The Al_Cu[0] defect (next to 8 Al, 3 Cu and 3 Ni) in orthorhombic CoNi2Cu3Al6 in #65 (24-atom supercell) was studied in DFT-HSE06, where its average DOS within approximately ±0.4 eV of the Fermi level equals 0.144 states/eV per atom, its spin polarization around the Fermi energy equals -13.27 %, its net magnetic moment of the simulation cell (spin only) equals 2.172 μ_B and its maximum atom-resolved spin moment equals 1.325 μ_B.

The Cd_Bi defect (site 3 of 4) in triclinic Bi4Sb2S2Te7 in #1 (1-in-8 replacement) was studied in rVV10, where its cell length a equals 4.324 Å, its cell length b equals 11.34 Å, its lattice parameter c equals 11.58 Å, its average of the 6 shortest interatomic distances from the doping site equals 2.998 Å and its per-atom volume change ΔV/V0 equals -0.723 %.

The (001) facet of monoclinic BaTeO4 in #14 (20.3-Å-thick slab) was studied in sX-LDA, where its calculated band gap equals 4.06 eV.

Within PET-OMat-S (machine-learned potential), orthorhombic SrMg5In6 in #65 (remark: doubtful: it relaxed to a cell whose proportions differ from the given one's by over 8%; without LO-TO splitting) is found to have a maximum zone-center phonon frequency (no LO-TO splitting) of 197 cm^-1.

Within rVV10, the V_S[0] defect (site 3 of 5) in trigonal Hf2SnS5Te in #156 (36-atom supercell) is found to have an average DOS within approximately ±0.4 eV of the Fermi level of 0.302 states/eV per atom.

Cs2KMoBr3Cl3 in Fmm2 was studied in DFT-r2SCAN, where its volume equals 34.4 Å³ per atom.

An ultrathin sheet of orthorhombic ScGeSe3 in #36 (2-layer slab) was studied in DFT (LDA), where its work function equals 5.80 eV.

Within HSE12s, the (010) facet of monoclinic Zr2CoS4 in #8 (8.9-Å-thick slab) is found to have a calculated band gap of 0.00 eV.

Within DFT-r2SCAN, cubic Cs2NaYCl6 in #225 is found to have a volume of 30.9 Å³ per atom. As measured, it has a volume of 30.97 Å³/atom (diffraction).

Within LAK, rhombohedral Zr6AlO in #148 is found to have an average DOS within approximately ±0.4 eV of the Fermi level of 0.775 states/eV per atom.

Within r2SCAN+SOC, the V_Sb[0] defect (next to 10 Ti) in monoclinic Ti10ZnSb5 in #5 (pure-element reservoirs, 32-atom supercell) (remark: doubtful: it includes the strain energy of another functional's geometry) is found to have a defect formation enthalpy ΔHf of 4.08 eV.

Within optB88-vdW, orthorhombic RuB in #71 is found to have an average DOS within approximately ±0.4 eV of the Fermi level of 0.350 states/eV per atom.

Within SevenNet-l3i5 (machine-learned potential), monoclinic SrYAgSe3 in #11 is found to have a G_VRH of 21.40 GPa, an E_VRH of 55.46 GPa, a ν_VRH of 0.296, an aggregate compressional wave velocity VP of 3.702 km s⁻¹, a polycrystalline shear wave velocity of 1.994 km s⁻¹ and a Debye temperature from elastic constants of 221.4 K.

tetragonal Co4Ni6CuRu in #139 was studied in DFT-PBEsol, where its average DOS within approximately ±0.4 eV of the Fermi level equals 1.267 states/eV per atom, its spin polarization around the Fermi energy equals -46.22 %, its maximum atom-resolved spin moment equals 1.715 μ_B, its magnetocrystalline anisotropy energy E_MCA (positive favors an easy axis) equals 0.015 meV per atom, its MAE density (easy axis if positive) equals 0.221 MJ/m³ and its orbital moment of the most magnetic element equals 0.079 μ_B.

Within DFT-PBEsol, monoclinic KFeAgF6 in #5 is found to have a Debye temperature from elastic constants of 223.6 K.

A sheet of SnGeTe2 in Pmc21 (1 layer) was studied in r2SCAN+rVV10, where its ΔHf equals 0.01 eV atom⁻¹.

The Cu_i[0] defect in tetragonal WOI3 in #136 (pure-element reservoirs, 40-atom supercell) was studied in DFT (LDA) (remark: doubtful: it includes the strain energy of another functional's geometry), where its defect formation enthalpy ΔHf equals 1.01 eV.

The (110) facet of orthorhombic Pd7SnP2 in #69 (5.9-Å-thick slab) was studied in DFT-HSE06, where its work function equals 4.53 eV.

Within r2SCAN+D3(BJ)+SOC, Sc6Ir5Pt in Cmmm is found to have an average DOS within approximately ±0.4 eV of the Fermi level of 0.318 states/eV per atom.

The (110) surface of Mg4AgIn5 in P4/mmm (6.8 Å film) was studied in DFT-PBEsol, where its work function equals 3.98 eV.

Within MACE-MPA-0 (machine-learned potential), the (110) facet of monoclinic Sc3Te4 in #12 (3.9-Å-thick slab) is found to have a surface energy σ of 0.41 J/m².

The As_Se defect in hexagonal YSeF in #194 (1-in-8 replacement) was studied in LAK (remark: doubtful: the moment doesn't fit the electron count, so bands are partly filled on this k-mesh), where its calculated widest gap in the density of states around EF equals 1.531 eV and its calculated gap between the highest occupied and lowest unoccupied levels equals 0.000 eV.

Within DFT-PBEsol, the In_Fe defect in cubic MnFe2Si in #225 (with 6.25% indium) is found to have a cell length a of 5.584 Å, an average of the 8 shortest interatomic distances from the doping site of 2.547 Å and a per-atom volume change ΔV/V0 of 3.543 %.

Within DFT-PBEsol, the v_Ta[0] defect in rhombohedral TaNb4VN6 in #146 (48-atom supercell) is found to have an average DOS within approximately ±0.4 eV of the Fermi level of 0.301 states/eV per atom.